First-principles data

a RhSrF6(11-20) slab (R-3m) (film 10.8 angstroms in thickness) was studied in r2SCAN meta-GGA, where its mean nearest-neighbor separation equals 1.998 Å, its film thickness t from the outermost nuclear positions equals 9.960 Å and its min. internuclear distance equals 1.877 Å.
an Al3Pt(100) slab (Pnma) (film 3.4 angstroms in thickness) was studied in r2SCAN meta-GGA (remark: doubtful), where its work function Φ equals 4.64 eV.
Within HSE06 hybrid DFT, a PtCo2(100) slab (C2/m) (film 7.7 angstroms in thickness) is found to have a work function Φ of 4.51 eV.
A barium-for-rubidium substitution in BeRbCl3 (C2/m) (1 out of 6) was studied in DFT (PBEsol), where its substitutional energy equals 1.24 eV.
The (110) surface of TaCuZn2 (P4mm) (4.0 Å film) was studied in HSE06 hybrid DFT, where its calculated band gap Eg equals 0.00 eV.
A neutral lanthanum-on-ruthenium antisite in RhRuLaAs2 (I-4m2) (25-atom simulation cell, with respect to the elemental phases) was studied in r2SCAN meta-GGA, where its ΔEf equals 0.95 eV.
N substituting for O (site 3 of 7) in K2Mo2O7 (P-1) (1 in 28) was studied in HSE06 hybrid DFT, where its lattice parameter along the a axis equals 7.052 Å, its length of lattice vector b equals 7.298 Å, its lattice constant c equals 7.671 Å, its mean distance between the dopant and the closest atom equals 1.801 Å and its relative change in volume per atom equals 0.329 %.
Ta3CSe3 (R-3) was studied in r2SCAN+D3(BJ), where its lattice parameter along the a axis equals 5.707 Å, its lattice constant c equals 27.21 Å, its volumetric mass density equals 10.28 g/cm³, its mean nearest-neighbor separation equals 2.343 Å and its average interlayer spacing equals 9.070 Å.
Within DFT (PBEsol), a gallium-for-aluminum substitution in Al2In (P-3m1) (1 out of 18) is found to have a DOS near EF (about ±0.4 eV) of 0.423 states/eV per atom.
Within PET-OMat-S (machine-learned potential), Zr4NiAg (P4/mcc) is found to have a ΔHf of -0.16 eV/atom.
Al4Ru5Cr (P4/mmm) was studied in SevenNet-l3i5 (machine-learned potential), where its ΔHf equals -0.57 eV/atom.
A neutral molybdenum-on-tantalum antisite (site 2 of 2) in a sheet of Mo3Ta2S10 (30-atom supercell) was studied in HSE06 hybrid DFT, where its calculated width of the largest electronic gap close to EF equals 1.212 eV and its calculated occupied-unoccupied gap equals 0.000 eV.
Within r2SCAN+rVV10, a 2D sheet of Pb5S2I6 (C2/m) (thickness of 2 layers) is found to have a directional harmonic mean hole mass ⟨1/mh*⟩⁻¹ of 0.877 m₀.
A lead-for-aluminum substitution in AlCsSe2 (Ama2) (1 out of 8) was studied in r2SCAN meta-GGA, where its lattice parameter along the a axis equals 6.261 Å, its length of lattice vector b equals 13.35 Å, its lattice constant c equals 7.572 Å, its average of the 4 shortest interatomic distances from the doping site equals 2.781 Å and its relative change in volume per atom equals 1.809 %.
Within BEEF-vdW, the (110) surface of Ge4C (C2/m) (3.6 Å film) (remark: doubtful: it includes the strain energy of another functional's geometry) is found to have a surface energy σ of 0.60 J/m².
BeNaAs (P6_3/mmc) was studied in r2SCAN meta-GGA, where its lattice parameter along the a axis equals 3.814 Å and its lattice constant c equals 8.888 Å. When it is measured, a = 3.82, c = 8.948 Å (single crystal, powder and single-crystal diffraction).
Within r2SCAN meta-GGA, a neutral boron vacancy (3-fold site) in Mn2MoB4 (Immm) (35-atom supercell) is found to have a DOS near EF (about ±0.4 eV) of 0.299 states/eV per atom, a spin polarization ratio near the Fermi energy of -16.16 %, a net μ_spin per cell of 22.7 μ_B and a largest local spin magnetic moment μ_spin of 2.544 μ_B.
Within HSE06 hybrid DFT, a ruthenium-for-aluminum substitution in calcium titanate-type Al2MgO4 (1 out of 12) is found to have a calculated width of the largest electronic gap close to EF of 2.336 eV, a calculated occupied-unoccupied gap of 2.336 eV, a net μ_spin per cell of 1 μ_B and a largest local spin magnetic moment μ_spin of 0.697 μ_B.
A zinc-for-cadmium substitution in a sheet of CdI2 (1 out of 16) was studied in optPBE-vdW, where its E_vac − E_CBM equals 4.12 eV.
Within HSE06 hybrid DFT, Nb6AsPS12 (Pm) is found to have a DOS near EF (about ±0.4 eV) of 0.262 states/eV per atom.
Within r2SCAN meta-GGA, a GaZnFe4(100) slab (C2/m) (film 7.0 angstroms in thickness) (remark: doubtful: the cells may differ in a second way, such as a distortion that only some of them made, so their differences needn't come from the stated change) is found to have a DOS near EF (about ±0.2 eV) of 0.569 states/eV per atom, a spin polarization ratio near the Fermi energy of -34.41 % and a largest local spin magnetic moment μ_spin of 2.794 μ_B.
ordered Ba0.25Ca0.75Al2 (Cm) was studied in HISS, where its DOS near EF (about ±0.4 eV) equals 0.412 states/eV per atom.
Cu3Sc2 (I4/mmm) was studied in MACE-MPA-0 (machine-learned potential), where its mean atomic volume equals 16.1 A^3/atom.
A silver-for-palladium substitution (site 4 of 4) in BiPd9Fe2 (P4/mmm) (1 out of 18) was studied in rMS-RPBEl, where its DOS near EF (about ±0.4 eV) equals 0.717 states/eV per atom, its spin polarization ratio near the Fermi energy equals -39.98 %, its net μ_spin per cell equals 18.14 μ_B and its largest local spin magnetic moment μ_spin equals 3.515 μ_B.
Within mBEEF, an arsenic-for-sulfur substitution (site 2 of 2) in SnZnAg2S3Te (P1) (1 out of 15) is found to have a calculated width of the largest electronic gap close to EF of 0.304 eV and a calculated occupied-unoccupied gap of 0.000 eV.
Within r2SCAN meta-GGA, a phosphorus-for-oxygen substitution (5-fold site) in VLaO3 (Pnma) (1 out of 24) (remark: not the ground state) is found to have a net μ_spin per cell of 15 μ_B and a largest local spin magnetic moment μ_spin of 1.566 μ_B.
The (110) surface of TiRhAs (F-43m) (8.2 Å film) was studied in HSE06 hybrid DFT, where its ionization energy equals 4.38 eV.
Within HSE06 hybrid DFT, a HfK2H6(10-10) slab (P-62m) (film 10.9 angstroms in thickness) is found to have a surface energy σ of 0.40 J/m².
An indium-for-zinc substitution (site 3 of 3) in Ga3Zn4Ca2Si (P-4m2) (1 out of 12) was studied in r2SCAN meta-GGA, where its lattice parameter along the a axis equals 4.187 Å, its lattice constant c equals 10.85 Å, its average of the 5 shortest interatomic distances from the doping site equals 2.716 Å and its relative change in volume per atom equals 2.599 %.
A tin-for-antimony substitution in ordered SrPd2P1.5Sb0.5 (P-4m2) (1 out of 4) was studied in r2SCAN+SOC, where its substitutional energy equals 0.05 eV.
Within DFT (PBEsol), Cu2Ga2Se3Te (C2) is found to have a VRH shear modulus G of 29.45 GPa, a Young's modulus (Voigt–Reuss–Hill average) of 76.99 GPa and a Poisson's ratio νH in the Hill approximation of 0.307.
Within DFT (PBEsol), a TiGdO3(100) slab (Pnma) (film 8.4 angstroms in thickness) (remark: doubtful) is found to have a net magnetization of 1.20 μB per atom.